When ZnNi₂O₄ (Fd3̄m, #227) (biaxial ε∥ = +2%, (111) plane) is calculated with GGA-PBEsol, the DOS near EF (about ±0.4 eV) is 0.535 states/eV per atom, the electron spin polarization in an energy window around EF is 79.94 %, the largest local magnetic moment (spin contribution) is 0.849 μ_B, the strain energy is 7.086 meV atom⁻¹ and the direction-averaged in-plane stress σip (positive for tension) is 5.957 GPa.
When a sheet of ScSbSeTe₂ is calculated with GGA-PBE, the electron affinity (EA) is 4.24 eV.
When InGa2AlSb4 (Cm) is calculated with r²SCAN, the directional harmonic mean hole mass ⟨1/mh*⟩⁻¹ is 0.096 mₑ.
Experiment gives SrTiO3 (Pm-3m) a smallest direct gap of 3.75 eV (cubic perovskite, Γ-Γ). We ran GGA-PBEsol on cubic SrTiO3 (Pm-3m) and found that its calculated Eg^dir is 2.197 eV.
Experimentally, unstrained AuTe2I (Pmma) has a volume of 30.24 Å³/atom (diffraction). We ran r²SCAN on AuTe2I (Pmma) (+0.5% uniaxial strain along [001]) and found that its volume per atom is 32.0 Å3/atom.
We ran HSE on In5GaN6 (P3m1) (-1% uniaxial strain along [11-20]) and found that its calculated band gap is 0.83 eV.
We ran HSE on NaInBr₄ (P3m1, #156) and found that its calculated Eg^dir is 0.481 eV.
When Ga₃Sb₂As (P3m1, #156) (biaxial ε∥ = +0.75%, (0001) plane) is calculated with GGA-PBEsol, the DOS near EF (about ±0.2 eV) is 0.034 states/eV per atom, the strain energy is 1.037 meV atom⁻¹ and the direction-averaged in-plane stress σip (positive for tension) is 0.910 GPa.
We ran vdW-DF-cx on CdHgSSe (R3m) (-4.5% biaxial strain in the (0001) plane, other dimensions held) and found that its strain energy is 50.98 meV atom⁻¹ and its direction-averaged in-plane stress σip (positive for tension) is -7.389 GPa.
When BaSrHf₂O₆ (P4/mmm, #123) is calculated with GGA-PBE, the mass density is 7.787 g/cm3, the mean nearest-neighbour (NN) spacing is 2.247 Å, the cell length a is 4.166 Å, the cell parameter along the c axis is 8.331 Å and the mean Sr-site bond distance (CN = 4) is 2.911 Å.
We ran PBE+D3(BJ) on ordered MoS₁.₅Te₀.₅ (P3m1, #156) and found that its volume per atom is 18.8 Å3/atom.
We ran HSE06@PBE on Rb₂TaNbO₆ (Fm3̄m, #225) (fixed K₂TaNbO₆ cell) and found that its calculated Eg^dir is 3.585 eV.
When Ca₂TiVO₆ (P4/mmm, #123) is calculated with HSE (remark: doubtful), the largest local magnetic moment (spin contribution) is 0.783 μ_B.
When BaMnO2 (R-3m) is calculated with r2SCAN+rVV10, the calculated band gap is 0.91 eV.
When ZrTaTi2Si4 (Cmmm) (+1% uniaxial strain along [100], other dimensions held) is calculated with GGA-PBEsol, the mean nearest-neighbour (NN) spacing is 2.630 Å, the shortest Ti–neighbor distance in the first coordination shell is 2.642 Å and the maximum first-shell Ti–neighbour separation r_max is 2.917 Å.
When Pb4SSe3 (I4/mmm) is calculated with PET-OMAD-S (machine-learned potential), the volume per atom is 27.8 Å3/atom.
We ran GGA-PBE on ordered Ge₀.₂₅Si₀.₇₅ (Cm, #8) and found that its calculated Eg^dir is 0.670 eV.
We ran GFN1-xTB (tight binding) on ordered Sn₀.₅Ge₀.₂₅Si₀.₂₅ (R3m, #160) and found that its K0 is 69 GPa.
When CaCo₂O₄ (Cmcm, #63) is calculated with r²SCAN, the calculated band gap is 0.74 eV.
In the lab, CsI (Pm-3m) shows a volume of 47.62 Å³/atom (diffraction). We ran GGA-PBEsol on rock-salt cesium iodide and found that its volume per atom is 55.8 Å3/atom.
When In₆PAs₃Sb₂ (P3m1, #156) is calculated with PET-MAD-S 1.6 (machine-learned potential), the volume per atom is 30.0 Å3/atom.
We ran GGA-PBE on MgLa₂P₂Te (P6̄m2, #187) (remark: without LO-TO splitting) and found that its highest Γ-point phonon frequency is 485 cm-1.
When ordered Sn₀.₃₁₂₅Ge₀.₀₆₂₅Si₀.₆₂₅ (P2, #3) is calculated with HSE, the calculated Eg^dir is 0.483 eV.
When SnGeSb4Se8 (P2/m) is calculated with PET-OMat-S (machine-learned potential), the volume per atom is 26.0 Å3/atom.
When HfW₂O₆ (C2, #5) is calculated with GGA-PBEsol, the mass density is 8.619 g/cm3, the mean nearest-neighbour (NN) spacing is 1.913 Å, the cell length a is 10.64 Å, the length of lattice vector b is 3.955 Å, the cell parameter along the c axis is 6.055 Å and the β angle of the conventional unit cell is 103.9 degrees.
We ran rev-vdW-DF2 on SnReS₂Te₂ (P3m1, #156) and found that its volume per atom is 23.2 Å3/atom.
We ran GGA-PBEsol on Si₂GeO₆ (C2, #5) (biaxial ε∥ = +1.2%, (001) plane) and found that its effective mass of electrons is 0.53 mₑ.
When GeGaInTe₄ (I4̄m2, #119) is calculated with DFT-LDA, the formation energy from the elements is -0.07 eV per atom.
We ran optB88-vdW on Si5C3Ge2 (P3m1) and found that its volume per atom is 14.1 Å3/atom.
When Hf₃Ge₃N₈ (R3, #146) is calculated with GGA-PBE (remark: doubtful), the formation energy from the elements is -0.64 eV per atom.
We ran vdW-DF on lead zirconate (Amm2, #38) (biaxial ε∥ = -1%, (001) plane) and found that its directional harmonic mean hole mass ⟨1/mh*⟩⁻¹ is 0.635 mₑ.
When L10 NiCo (P4/mmm, #123) is calculated with CHGNet 0.3.0 (machine-learned potential), the lowest optical phonon frequency at Γ (imaginary shown as negative) is 156.4 cm-1.